SrPdCu4 [P-6m2] by PET-OMat-S (machine-learned potential) -> B0 87 GPa
Y₃SeS₂ [P-3m1, trigonal] by PBEsol -> heat of formation -2.06 eV per atom
CaO by PET-OMat-S+D3(BJ) (machine-learned potential) -> cell volume per atom 13.8 Å³ per atom; vs experimental value: volume = 13.95 Å³/atom (298 K, diffraction)
Pb₃SnSTe₃ [R3m, rhombohedral], +2% axial strain in the [0001] direction by LDA -> energy relative to the unstrained structure 1.132 meV/atom, applied uniaxial stress (σ > 0 for tension) 0.664 GPa
HgMg₃STe₃ [C2, monoclinic], at the lattice parameters of HgMn₃STe₃ by TASK -> calculated bandgap 1.70 eV
CdSn₂I₆ [C2/m, monoclinic] by rVV10 -> lowest optical-branch frequency at the BZ center (negative for an imaginary mode) 18.76 cm⁻¹
CaLaPd₂As₂ [P-3m1, trigonal], +2.4% axial strain in the [11-20] direction by HSE06 -> electronic density of states near the Fermi level (within about 0.2 eV) 0.218 states/eV per atom, applied uniaxial stress (σ > 0 for tension) 2.611 GPa
L21 Co₂MnGa, +1.6% axial strain in the [110] direction by optB86b-vdW -> magnetization M 1.02 μB/atom; vs experimental value: unstrained Co2MnGa (L21, Fm-3m): saturation moment per atom = 1.01 μB (spontaneous magnetisation at 4.2 or 5 K)
Ca₂CuO₂F₂ [I4/mmm, tetragonal] by r2SCAN -> calculated bandgap 0.00 eV
Y₂AlInO₆ [Cm, monoclinic], (100)-plane biaxial strain: -1% by HSE06 -> cell volume per atom 12.6 Å³ per atom
SrCa₃Te₂S₂ [Cmmm, orthorhombic], (001)-plane biaxial strain: -1.5% by WC -> calculated bandgap 1.65 eV
ordered Al₀.₅Ga₀.₅ [P-6m2, hexagonal] by PBEsol (remark: without LO-TO splitting) -> highest optical phonon frequency at Γ 229 cm⁻¹